Computed values

Q: What does r2SCAN meta-GGA give for Zr6RuSb2 (P-62m, no. 189)?
A: The atomic volume is 22 Å^3/atom.

Q: What does r²SCAN+rVV10 give for Cu7Ga8Se16 (P-4)?
A: The atomic volume is 22 Å^3/atom.

Q: What does r²SCAN+rVV10 give for RaNbO3 (P63/mmc, no. 194)?
A: The atomic volume is 15 Å^3/atom.

Q: What does r2SCAN meta-GGA give for IrGe (Pnma, no. 62)?
A: The atomic volume is 16 Å^3/atom.
In experiments on it, the volume is 15.37 Å³/atom (diffraction).

Q: What does r²SCANh give for NiGa2O4 (P4122)?
A: The atomic volume is 10 Å^3/atom.

Task: estimate the r²SCAN+rVV10 result for MgTe (Pa-3, no. 205).
Answer: atomic volume 31 Å^3/atom
In the lab, MgTe (P63mc) shows a volume of 33.00 Å³/atom (diffraction).

Task: estimate the r2SCAN meta-GGA result for Sr4Al2Sb2Se3 (R-3m, no. 166).
Answer: atomic volume 31 Å^3/atom

Q: What does r2SCAN meta-GGA give for CeNi4Si (Cmmm, no. 65)?
A: The atomic volume is 14 Å^3/atom.

Task: estimate the r²SCAN+rVV10 result for Ti2Nb4Hg4Al2C3 (R-3m, no. 166).
Answer: atomic volume 16 Å^3/atom

Q: What does r²SCAN+rVV10 give for LiAgF4 (I4/mcm, no. 140)?
A: The atomic volume is 11 Å^3/atom.

Q: What does r2SCAN meta-GGA give for Bi3VO7 (P-1, no. 2)?
A: The atomic volume is 16 Å^3/atom.

Task: estimate the HSE06 hybrid DFT result for LaScW2N6 (C2/c).
Answer: atomic volume 14 Å^3/atom